At the SevenNet-0 (machine-learned potential) level, LiCo₆P₄ in No. 187 shows a volume of 11 Å³/atom.
According to DFT-PBE, LiNiAl₂ in No. 225 (external pressure of 2 GPa) has a volume of 13 Å³/atom.
According to DFT-PBEsol, ordered AlSb₀.₇₅P₀.₂₅ in No. 38 (Imm2 atomic arrangement) has a volume of 27 Å³/atom.
At the DFT (r2SCAN) level, AlGaHfMoO8 in Cm shows a volume of 12 Å³/atom.
According to MACE-MPA-0 (machine-learned potential), Co₃Ni₅B₄ in No. 38 has a volume of 9 Å³/atom.
At the DFT-PBE level, PbSi in I-4m2 shows a volume of 25 Å³/atom.
According to DFT (LDA), zinc blende AlAs in No. 216 has a volume of 22 Å³/atom. When it is measured, the volume is 22.67 Å³/atom (diffraction).
At the PET-OMat-S (machine-learned potential) level, ordered Hf₀.₇₅Zr₀.₂₅O₂ in No. 115 (external pressure of 12 GPa) shows a volume of 11 Å³/atom.
According to DFT-PBEsol, PbTiO₂Te in No. 25 has a volume of 20 Å³/atom.
According to PBE+U, Co₃AlB₆O₁₅ in No. 146 has a volume of 10 Å³/atom.
At the PET-OMat-S (machine-learned potential) level, KNaH₂S₂ in No. 6 (under biaxial strain of -0.5% in the (001) plane) shows a volume of 21 Å³/atom.
According to PET-MAD-S 1.6+D3(BJ) (machine-learned potential), GaAl₂P₃ in No. 21 (under biaxial strain of -1% in the (010) plane) has a volume of 20 Å³/atom.
At the PET-OMAD-S (machine-learned potential) level, In₂GaAl₂P₅ in No. 8 shows a volume of 22 Å³/atom.
At the DFT-PBE level, Cs₂NaAuCl₆ in No. 139 (external pressure of 1.5 GPa) shows a volume of 30 Å³/atom.
According to MACE-MPA-0 (machine-learned potential), LiAuCl₂ in No. 166 (external pressure of 9 GPa) has a volume of 17 Å³/atom.
At the DFT (r2SCAN) level, zinc-blende HgSe in F-43m shows a volume of 30 Å³/atom. When HgSe (F-43m) is measured, the volume is 28.15 Å³/atom (diffraction).